Computed values

We ran PBE on B1 NaCl and found that its polycrystalline longitudinal elastic wave velocity vl is 4.574 km/s, its vt (polycrystal) is 2.635 km/s and its Debye temperature from elastic constants is 306.7 K. Experiment gives NaCl (Fm-3m) a longitudinal speed of sound of 4.5 km/s (halite, isotropic polycrystalline average), a transverse speed of sound of 2630 m/s, or 2.63 km/s (halite) and a Debye temperature of 320 K (calorimetric, limit T to 0 K).

When Heusler LuPd2Pb (Fm-3m) is calculated with PET-OMAD-S (machine-learned potential), the polycrystalline longitudinal elastic wave velocity vl is 3.254 km/s, the vt (polycrystal) is 1.360 km/s and the Debye temperature from elastic constants is 171.7 K.

We ran PBEsol on ZrPtGe (F-43m) (-2% uniaxial strain along [110]) and found that its polycrystalline longitudinal elastic wave velocity vl is 4.910 km/s, its vt (polycrystal) is 2.505 km/s and its Debye temperature from elastic constants is 312.6 K.

We ran PBEsol on cubic ordered Mg0.75Zn0.25O (No. 221) (ε_biax = -1% in the (001) plane) and found that its polycrystalline longitudinal elastic wave velocity vl is 8.528 km/s, its vt (polycrystal) is 5.044 km/s and its Debye temperature from elastic constants is 789.9 K.

When half-Heusler TiNiSb is calculated with PET-OMAD-S (machine-learned potential), the polycrystalline longitudinal elastic wave velocity vl is 4.990 km/s, the vt (polycrystal) is 2.450 km/s and the Debye temperature from elastic constants is 319.4 K.

When cubic Rb2S is calculated with PET-OMAD-S (machine-learned potential), the polycrystalline longitudinal elastic wave velocity vl is 3.121 km/s, the vt (polycrystal) is 1.569 km/s and the Debye temperature from elastic constants is 156.3 K.

When half-Heusler TaFeSb (F-43m) is calculated with PET-OMAD-S (machine-learned potential), the polycrystalline longitudinal elastic wave velocity vl is 4.747 km/s, the vt (polycrystal) is 2.559 km/s and the Debye temperature from elastic constants is 330.6 K.

We ran LDA on rock-salt PbTe (No. 225) and found that its polycrystalline longitudinal elastic wave velocity vl is 3.228 km/s, its vt (polycrystal) is 1.863 km/s and its Debye temperature from elastic constants is 192.2 K. In the lab, PbTe (Fm-3m) shows a longitudinal speed of sound of 2910 m/s (300 K, ultrasonic pulse-echo), a transverse speed of sound of 1610 m/s (300 K, ultrasonic pulse-echo) and a Debye temperature of 129 K (from fit of thermal expansion V(T), neutron powder diffraction).

When rock-salt BaSe (No. 225) is calculated with PBE, the polycrystalline longitudinal elastic wave velocity vl is 3.632 km/s, the vt (polycrystal) is 2.087 km/s and the Debye temperature from elastic constants is 207.3 K.

When LiZnP (F-43m) is calculated with PET-OMAD-S (machine-learned potential), the polycrystalline longitudinal elastic wave velocity vl is 6.105 km/s, the vt (polycrystal) is 3.791 km/s and the Debye temperature from elastic constants is 502.3 K.

When NaGe3 (Pm-3m) is calculated with PBE+D3(BJ), the polycrystalline longitudinal elastic wave velocity vl is 3.907 km/s, the vt (polycrystal) is 1.899 km/s and the Debye temperature from elastic constants is 238.7 K.

When cubic ordered YCd0.75Hg0.25 (No. 229) is calculated with PBEsol, the polycrystalline longitudinal elastic wave velocity vl is 3.741 km/s, the vt (polycrystal) is 1.945 km/s and the Debye temperature from elastic constants is 221.9 K.

When diamond-cubic Ge (Fd-3m) (at 1.5 GPa) is calculated with PET-OMAD-S (machine-learned potential), the polycrystalline longitudinal elastic wave velocity vl is 4.791 km/s, the vt (polycrystal) is 2.711 km/s and the Debye temperature from elastic constants is 318.8 K. In experiments on Ge (Fd-3m) at ambient pressure, the longitudinal speed of sound is 5400 m/s and the Debye temperature is 374 K. In experiments on Ge (cubic, Fd-3m) at ambient pressure, the transverse speed of sound is 3.207 km/s (0 K).

We ran PET-OMAD-S (machine-learned potential) on fcc Au (3 GPa) and found that its polycrystalline longitudinal elastic wave velocity vl is 3.227 km/s, its vt (polycrystal) is 1.037 km/s and its Debye temperature from elastic constants is 137.7 K. As measured, Au (Fm-3m) at ambient pressure has a longitudinal speed of sound of 3.24 km/s (polycrystal, 295 K), a transverse speed of sound of 1.19 km/s (polycrystal) and a Debye temperature of 165 K (low-temperature value).

We ran PET-OMAD-S (machine-learned potential) on cubic OsTe2 (No. 205) and found that its polycrystalline longitudinal elastic wave velocity vl is 4.641 km/s, its vt (polycrystal) is 2.700 km/s and its Debye temperature from elastic constants is 318.2 K.

When Cu4BrCl3 (P-43m) is calculated with PBE, the polycrystalline longitudinal elastic wave velocity vl is 3.747 km/s, the vt (polycrystal) is 1.600 km/s and the Debye temperature from elastic constants is 195.7 K.

We ran PBEsol on tetragonal ordered Mg0.5Hg0.5S (No. 115) (-2% [001] uniaxial strain) and found that its polycrystalline longitudinal elastic wave velocity vl is 3.989 km/s, its vt (polycrystal) is 1.796 km/s and its Debye temperature from elastic constants is 209.7 K.

When cubic ordered Zr0.25Ti0.75N (No. 221) is calculated with PBEsol, the polycrystalline longitudinal elastic wave velocity vl is 9.395 km/s, the vt (polycrystal) is 5.527 km/s and the Debye temperature from elastic constants is 845.1 K.

We ran PET-OMAD-S (machine-learned potential) on cubic TaW2Mo (No. 216) and found that its polycrystalline longitudinal elastic wave velocity vl is 4.831 km/s, its vt (polycrystal) is 2.416 km/s and its Debye temperature from elastic constants is 320.2 K.

When cubic B4Sb3P (No. 215) is calculated with PBEsol, the polycrystalline longitudinal elastic wave velocity vl is 6.605 km/s, the vt (polycrystal) is 4.125 km/s and the Debye temperature from elastic constants is 535.6 K.

We ran PBE on cubic ordered KI0.25Cl0.75 (No. 221) and found that its polycrystalline longitudinal elastic wave velocity vl is 3.321 km/s, its vt (polycrystal) is 1.879 km/s and its Debye temperature from elastic constants is 187.5 K.

We ran PBEsol on cubic BaLi (No. 221) and found that its polycrystalline longitudinal elastic wave velocity vl is 2.610 km/s, its vt (polycrystal) is 1.558 km/s and its Debye temperature from elastic constants is 149.5 K.

We ran PBEsol on cubic K2S (No. 225) and found that its polycrystalline longitudinal elastic wave velocity vl is 4.281 km/s, its vt (polycrystal) is 2.329 km/s and its Debye temperature from elastic constants is 242.2 K.

We ran PET-OMAD-S (machine-learned potential) on cubic AgCuAl (No. 216) and found that its polycrystalline longitudinal elastic wave velocity vl is 3.992 km/s, its vt (polycrystal) is 1.145 km/s and its Debye temperature from elastic constants is 152.6 K.